Compound	Space group	Case	Functional	Remark	Calculated band gap [eV]	observed
wurtzite GaAs	P63mc	(10-10) surface, 10.6 Å film	HSE06@PBE	-	1.42	bulk GaAs (cubic, F-43m): band gap 1.42 eV (direct)
Si<sub>3</sub>C	No. 156	-	DFT-PBE	-	0.00	-
strontium magnesium fluoride	No. 123	-	HSE03	-	7.68	-
tetragonal scheelite bismuth vanadate	-	(001) facet, 5.8 Å thick film	DFT-PBEsol	-	2.60	-
beta-Si3N4	P63/m	-	HSE06@PBE	-	5.78	Si3N4 (amorphous): band gap 5.0 eV (stoichiometric)
AuTlI<sub>4</sub>	No. 14	two-dimensional structure, 2-layer slab	DFT-PBEsol	-	0.26	-
Ag2ClBr	R-3m	(11-20) surface, 7.9 Å film	HSE06@PBE	-	2.40	-
Nb<sub>2</sub>CN	No. 59	(010) facet, 4.4 Å thick film	DFT-PBEsol	-	0.00	-
Ba<sub>2</sub>Sn	No. 62	(010) facet, 5.5 Å thick film	DFT-HSE06	doubtful: the gap is so narrow that the bands may be crossed or inverted	0.13	-
indium(III) bromide	No. 12	two-dimensional structure, number of layers: 1	HSE06@PBE	doubtful: the k-points may have missed a band edge, or a crossing of bands	4.18	-
SrC2N2S2	C2/c	-	SCAN	-	4.14	-
silver(II) oxide	-	(101)-oriented slab, thickness of about 8 Å, with substitution of the outermost O by Se	PBE+D3(BJ)	-	0.00	-
zircon-type hafnium silicate	-	(110) facet, 7.0 Å thick film	revPBE	-	4.41	bulk HfSiO4 (amorphous): band gap 6.0 eV
gallium niobate	No. 12	-	HSE06@PBE	-	5.59	-
indium phosphide	-	(110)-oriented slab, thickness of about 8 Å, with substitution of the outermost In by Al	AM05	-	0.00	-
Al2O3	R3m	(11-20) surface, 6.0 Å film	DFT-HSE06	-	5.76	bulk Al2O3 (phase not stated): band gap 8.8 eV (direct)
WTeMo<sub>2</sub>O<sub>12</sub>	No. 44	-	DFT (LDA)	-	1.14	-
LaAu	-	(110)-oriented slab, thickness of about 10 Å, with substitution of the outermost La by Y	DFT-PBE	-	0.00	-
LiGaI4	P-4m2	-	PBE+D3	-	0.00	-
AlGa3PAs3	Pm	-	HSE06@PBE	-	1.81	-
KCrSb2S7	C2	-	PBEsol0	-	2.56	-
3R-MoSSe	-	two-dimensional structure, 3-layer slab	HSE06@PBE	-	0.68	MoSSe (Janus 1H monolayer, P3m1): optical gap 1.75 eV (monolayer, 77 K, photoluminescence)
Cs<sub>2</sub>Pt<sub>3</sub>Se<sub>4</sub>	No. 69	-	HSE06@PBE	-	2.19	-
AlGaAs<sub>2</sub>	No. 115	(100) facet, 6.1 Å thick film	DFT-PBE	-	0.33	-
Hf<sub>3</sub>ZrS<sub>8</sub>	No. 10	-	DFT (LDA)	-	0.45	-
zinc-blende InAs	F-43m	-	LAK	-	0.22	band gap 0.35 eV (298 K)
Sn<sub>4</sub>GeS<sub>3</sub>Te<sub>2</sub>	No. 160	(010) facet, 8.3 Å thick film	DFT-PBEsol	-	0.79	-
ScSbSe<sub>2</sub>Te	No. 160	-	SCAN	-	0.44	-
vanadium dioxide(R)	-	(100) facet, 13.7 Å thick film	vdW-DF-cx	-	0.00	bulk VO2 (phase not stated): band gap 0.61 eV (semiconducting phase, from analysis of transport data, electrical measurements)
Al<sub>2</sub>PAs	No. 160	-	DFT-r2SCAN	-	1.72	-
Ga<sub>2</sub>AlAs<sub>3</sub>	No. 44	-	DFT-PBE	-	0.88	-
SiSn	Imm2	(010) surface, 8.4 Å film, hydrogen-capped	DFT (LDA)	-	0.20	-